Calculated properties

With HSEsol, we obtain for SrMg5In2 (010) in Immm (4.3 Å slab) (remark: doubtful: it includes the strain energy of another functional's geometry) a surface energy γ of 0.7 J/m2.
Calculations on Co3Rh5Zn4B4 in P1 with r²SCAN yield an average volume per atom of 11 Å3/atom.
With r2SCAN+D3(BJ), we obtain for the neutral point defect v_In (site 2 of 4) in ordered In0.5Ga0.5S0.125Se0.875 in Cm (48-atom supercell) a mean outward relaxation of the nearest neighbours around the defect of -0.413 Å and a displacement d_max of the most displaced host atom of 1.723 Å.
With rVV10, we obtain for a sheet of Ti2ZrMoSe8 in C2/m (2 layers) an energy of cleavage of 0.5 J/m2.
With vdW-DF2, we obtain for the (110) surface of Au2Ag7Ga2 in C2/m (13.9 Å film) a work function of 4.7 eV.
With LDA, we obtain for a 2D sheet of TiSnTaS6 in Cm (2 layers thick) a density of electronic states g(E) within roughly 0.2 eV on either side of the Fermi level of 0.304 states/eV per atom.
Calculations on Co2Pt3Cu (101) in P4/mmm (10.4 Å slab) with r²SCAN yield a density of electronic states g(E) within roughly 0.2 eV on either side of the Fermi level of 0.661 states/eV per atom, a spin polarization around the Fermi energy of -47.10 % and a maximum site-projected spin moment of 2.236 Bohr magnetons.
With HSE12s, we obtain for Ba3In2Sn3 in Cmcm a density of electronic states g(E) within roughly 0.4 eV on either side of the Fermi level of 0.299 states/eV per atom.
With PBEsol, we obtain for CuNi2AlTe4 in I-4 an average volume per atom of 24 Å3/atom.
With rVV10, we obtain for ZnMoF6 in C2/m a lowest zone-center optical phonon frequency (negative if imaginary) of -204.2 cm-1.
With r²SCAN, we obtain for the (100) surface of Ca2Pt2Sn in Immm (8.9 Å film) a surface energy γ of 1.0 J/m2.
With HSE06, we obtain for CuInTe2 (100) in Pmn21 (11.0 Å slab) a calculated direct band gap of 1.268 eV. Experimentally, bulk CuInTe2 (I-42d) has a band gap of 1.06 eV.
Calculations on HfZrIrW3 in R3m with r²SCAN yield a heat of formation of -0.3 eV per atom.
With MACE-MPA-0 (machine-learned potential), we obtain for Hf substituting for Ti in Ti2NbAl9 in I4/mmm (1 in 8) a substitutional energy of 0.1 eV.
Calculations on NbPt3 in I4/mmm with PBEsol yield a heat of formation of -0.7 eV per atom.
With HISS, we obtain for a thin film exposing the (10-10) face of Pd4Cu3Ga2 (about 7 Å thick, orientation given in the ordered crystal's axes, with zinc in place of the outermost copper) (remark: doubtful) a density of electronic states g(E) within roughly 0.2 eV on either side of the Fermi level of 0.284 states/eV per atom.
With optB88-vdW, we obtain for Y3Ir2AgIn3 in P-62m (remark: doubtful) a density of electronic states g(E) within roughly 0.2 eV on either side of the Fermi level of 0.612 states/eV per atom.
Calculations on InCrO3 (100) in Pnma (8.0 Å slab) with r²SCAN (remark: not the ground state) yield a maximum site-projected spin moment of 2.546 Bohr magnetons.
With optPBE-vdW, we obtain for the neutral point defect v_Zn (site 3 of 3) in ordered LaZn2Sn0.5Ge1.5 in P-4m2 (30-atom host supercell, chemical potentials taken from the elemental phases) (remark: doubtful: it includes the strain energy of another functional's geometry) a formation enthalpy of -0.8 eV.
With rVV10, we obtain for In2ZrI6 in R-3 a heat of formation of -1.1 eV per atom.
Calculations on Ge substituting for Ga (site 2 of 2) in MnGa2Se4 in I-4 (25% Ge) with r²SCAN yield a lattice parameter a of 5.677 Å, a c of 11.06 Å, a mean distance between the dopant and its 4 nearest neighbours of 2.534 Å and a per-atom volume change ΔV/V0 of 1.077 %.
Calculations on VCr2Mn (110) in F-43m (4.0 Å slab) with PBEsol+DMFT yield a largest paramagnetic-state d-shell local moment at long times of 3.883 Bohr magnetons and a largest unscreened (instantaneous) d-shell local moment of 4.062 Bohr magnetons.
Calculations on AuIn (001) in Cmcm (10.7 Å slab) with r²SCAN yield a work function of 4.4 eV.
Calculations on the (110) surface of Ti2Nb2CN3 in P4mm (8.7 Å film) with PBEsol+DMFT yield a largest paramagnetic-state d-shell local moment at long times of 0.103 Bohr magnetons, a largest unscreened (instantaneous) d-shell local moment of 1.649 Bohr magnetons and a quasiparticle mass renormalization of 1.121.